Calculated properties

With GGA-PBEsol, we obtain for RhS2 [P42/mnm] (remark: without LO-TO splitting) a highest phonon wavenumber at q = 0 (without LO–TO splitting) of 440 1/cm.
Calculations on wurtzite MgSe with GGA-PBEsol (remark: without LO-TO splitting) yield a highest phonon wavenumber at q = 0 (without LO–TO splitting) of 288 1/cm.
Calculations on TiWRuAl [#216] with r²SCAN (remark: without LO-TO splitting) yield a highest phonon wavenumber at q = 0 (without LO–TO splitting) of 334 1/cm.
With GGA-PBEsol, we obtain for Be2C [Fm-3m] (remark: without LO-TO splitting) a highest phonon wavenumber at q = 0 (without LO–TO splitting) of 708 1/cm.
Calculations on CsCl-type CaTl with DFT-LDA (remark: without LO-TO splitting) yield a highest phonon wavenumber at q = 0 (without LO–TO splitting) of 140 1/cm.
Calculations on YAlNAs [#156] with GGA-PBEsol (remark: without LO-TO splitting) yield a highest phonon wavenumber at q = 0 (without LO–TO splitting) of 646 1/cm.
With PET-OMat-S (machine-learned potential), we obtain for hexagonal Li₃P [#194] (-1% equibiaxial strain in (0001)) (remark: without LO-TO splitting) a highest phonon wavenumber at q = 0 (without LO–TO splitting) of 484 1/cm.
Calculations on rock-salt KF with rSCAN (remark: without LO-TO splitting) yield a highest phonon wavenumber at q = 0 (without LO–TO splitting) of 200 1/cm. Experimentally, KF (Fm-3m) has a highest zone-centre phonon of 185.8 cm⁻¹.
With PET-OMAD-S (machine-learned potential), we obtain for w-BN (remark: without LO-TO splitting) a highest phonon wavenumber at q = 0 (without LO–TO splitting) of 1132 1/cm. In the lab, BN (hexagonal, AA' stacking, P63/mmc) shows a highest zone-centre phonon of 1366 cm⁻¹ (Raman spectroscopy).
With GGA-PBEsol, we obtain for KAgF₄ [#140] (remark: without LO-TO splitting) a highest phonon wavenumber at q = 0 (without LO–TO splitting) of 588 1/cm.
With GGA-PBEsol, we obtain for O3-NaCoO2 [R-3m] (remark: without LO-TO splitting) a highest phonon wavenumber at q = 0 (without LO–TO splitting) of 578 1/cm. In the lab, NaCoO2 (R-3m) shows a highest zone-centre phonon of 586 cm⁻¹ (powder, Raman scattering).
Calculations on gamma-TiAl [#123] (at 8 GPa) with GGA-PBEsol (remark: without LO-TO splitting) yield a highest phonon wavenumber at q = 0 (without LO–TO splitting) of 347 1/cm.
Calculations on ZrTi₂C₃ [#71] with PET-OMAD-S (machine-learned potential) (remark: without LO-TO splitting) yield a highest phonon wavenumber at q = 0 (without LO–TO splitting) of 661 1/cm.
With PET-OMAD-S (machine-learned potential), we obtain for Ga₂AlN₃ [#156] (remark: without LO-TO splitting) a highest phonon wavenumber at q = 0 (without LO–TO splitting) of 736 1/cm.
Calculations on NbN [I41md] with GGA-PBEsol (remark: without LO-TO splitting) yield a highest phonon wavenumber at q = 0 (without LO–TO splitting) of 587 1/cm.
Calculations on TlYS₂ [#166] with GGA-PBEsol (remark: without LO-TO splitting) yield a highest phonon wavenumber at q = 0 (without LO–TO splitting) of 266 1/cm.